Calculated properties

At the r2SCAN meta-GGA level, neutral Ca_Pd (4-fold site) in Ca₂PtPd₃Si₄ [P-4m2, tetragonal] (simulation box of 40 atoms) shows a density of states within about 0.4 eV of the Fermi energy of 0.399 states/eV per atom.
According to DFT (PBEsol), CaNi₄Si₆ [I-42m, tetragonal] has a c33 of 273.6 GPa, a c44 of 69.24 GPa, a VRH Poisson's ratio of 0.290, a longitudinal wave velocity of the polycrystalline aggregate of 6.888 km s⁻¹, a v_t (polycrystal) of 3.743 km s⁻¹ and a Debye temperature from elastic constants of 517.4 K.
At the HSE06 hybrid DFT level, the (110) surface of Fe₂PtPd [P4/mmm, tetragonal] (film thickness 3.8 Å) (remark: doubtful: the run may have ended in a false, metastable or unconverged electronic or spin state) shows a net spin moment of 1.90 μB per atom.
According to optB88-vdW, the (110) surface of rubidium fluosilicate [Fm-3m, cubic] (film thickness 8.9 Å) has an E_vac − E_CBM of 1.26 eV.
According to HSE06 hybrid DFT, the (100) surface of YNiGe₂ [Cmcm, orthorhombic] (film thickness 4.0 Å) has a density of states within about 0.2 eV of the Fermi energy of 0.481 states/eV per atom.
According to r2SCAN meta-GGA, BaPb₃S₄ [P4/mmm, tetragonal] has a V/N of 28.3 Å³/atom.
According to HSE06 hybrid DFT, Ir2AuZn3 [P2/m] has a calculated electronic band gap of 0.00 eV.
According to HSE12s+SOC, the (100) surface of Cs₂ZnSnTe₄ [I-42m, tetragonal] (film thickness 18.0 Å) has an E_vac − E_CBM of 3.79 eV.
At the r2SCAN meta-GGA level, neutral V_Se (site 1 of 4) in Cd₅HgSe₄Te₂ [Cm, monoclinic] (36 atoms per supercell, pure elements as reference) shows an E_f of 2.90 eV.
At the r2SCAN meta-GGA level, HfZrIr₂Sn₂ [Pmn2₁, orthorhombic] shows a calculated electronic band gap of 0.00 eV.
According to HSE06 hybrid DFT, a neutral Au-on-La antisite in BaLaAuTe3 [Cmcm] (36-atom cell, from the pure elements) (remark: doubtful: it includes the strain energy of another functional's geometry) has an E_f of 6.95 eV.
At the HSE06 hybrid DFT level, the (110) surface of MgRuNiGa [F-43m] (10.5 Å film) shows an electron work function of 4.28 eV.
At the HSE06 hybrid DFT level, Cl_Se (site 1 of 2) in Hg₂Zn₂SeTe₃ [Pm, monoclinic] (1 out of 4) shows a calculated HOMO-LUMO gap of 0.000 eV.
At the DFT-LDA level, neutral Rh_Zn in ScRhZn₄ [F-43m, cubic] (24 atoms per supercell, pure elements as reference) shows an E_f of 0.85 eV.
According to rev-vdW-DF2, TiCoGe [Pnma, orthorhombic] has a density of states within about 0.4 eV of the Fermi energy of 0.765 states/eV per atom.
At the r2SCAN+D4 level, the (100) surface of Mg₂Zn₃S₅ [Imm2, orthorhombic] (film thickness 7.7 Å) shows a surface energy of 0.68 J m-2.
According to B1WC, Ge_O in scheelite-type lutetium vanadate [I4₁/a, tetragonal] (1 out of 16) (remark: doubtful) has a calculated largest spacing between adjacent energy levels near the Fermi level of 1.608 eV. Experiment gives undoped LuVO4 (I41/amd) a band gap of 3.79 eV (normal-incidence reflectance maximum).
At the HISS+SOC level, a two-dimensional (2D) nanosheet of AlSiTe [R-3m, rhombohedral] (layer count 1) shows an effective mass of electrons of 0.51 m0.
According to DFT-LDA, a sheet of HfZrV2Se8 [C2/m] (2 layers) has an electron work function of 5.66 eV.
According to PET-OMat-S+D3(BJ) (machine-learned potential), Zn_Al in johachidolite CaAlB₃O₇ (1 out of 4) has a substitution energy of 5.32 eV.
According to DFT (PBEsol), Ni substituting for Pd (site 3 of 4) in CaMg2Pd9 [P4/mmm] (1 in 18) has a density of states within about 0.4 eV of the Fermi energy of 0.861 states/eV per atom, a spin polarization near the Fermi level of -6.80 %, a net spin magnetisation per cell of 1.063 Bohr magnetons and a maximum site-projected spin moment of 0.539 Bohr magnetons.
At the DFT (PBEsol) level, Cd₃Zn₂SeTe₄ [I-4m2, tetragonal] (remark: without LO-TO splitting) shows an ω_max(Γ) of 191 cm^-1.
At the SCAN+rVV10 level, the (010) surface of Cd₅S₂Se₂Te [Cm, monoclinic] (film thickness 6.4 Å) (remark: doubtful: it includes the strain energy of another functional's geometry) shows a surface energy of 0.47 J m-2.
According to SCAN+rVV10, neutral V_Ga (site 2 of 4) in InGa₄AsSb₄ [Cm, monoclinic] (30 atoms per supercell, pure elements as reference) (remark: doubtful: it includes the strain energy of another functional's geometry) has an E_f of 2.12 eV.
At the r2SCAN meta-GGA level, the (010) surface of Mg₂CuNiGe₂ [Ibam, orthorhombic] (film thickness 12.3 Å) shows an electron work function of 3.66 eV.
According to DFT-LDA, the (100) surface of AgCd2AlS4 [I-42m] (11.5 Å film) has an E_vac − E_CBM of 5.23 eV.
At the HISS+SOC level, RuIrCuAl [P4mm, tetragonal] shows a density of states within about 0.2 eV of the Fermi energy of 0.378 states/eV per atom and an average v_F of 4.250 10⁵ m/s.
At the PBEsol+DMFT level, neutral V_Sn in Ba₃MnSn₂O₉ [P-3m1, trigonal] (simulation box of 30 atoms) shows a maximum dynamically screened moment of a d shell in the paramagnetic state of 3.000 Bohr magnetons and a maximum equal-time d-shell moment of 3.211 Bohr magnetons.
At the r2SCAN+D3(BJ)-ATM level, the (110) surface of Bi₂SeO₆ [Ccce, orthorhombic] (film thickness 8.0 Å) shows a surface energy of 0.41 J m-2.
At the rVV10 level, a two-dimensional (2D) nanosheet of Ge₂Sb₄STe₇ [Pm, monoclinic] (2 monolayers) shows an energy of cleavage of 0.53 J m-2.
At the DFT (PBEsol) level, a slab cut parallel to the (010) plane of TaMoSi (thickness ≈ 12 Å, indexed as {100} in the underlying tetragonal cell, Ti substituted for the outermost Ta) shows an electron work function of 3.78 eV.
According to r2SCAN meta-GGA, Ni₆CuAgSnPb₁₁ [Pm, monoclinic] has a density of states within about 0.4 eV of the Fermi energy of 0.488 states/eV per atom and a mixing energy relative to Ni₆Cu₂SnPb₁₁ and Ni₆Ag₂SnPb₁₁ in the Pm structure of 3.042 meV atom⁻¹.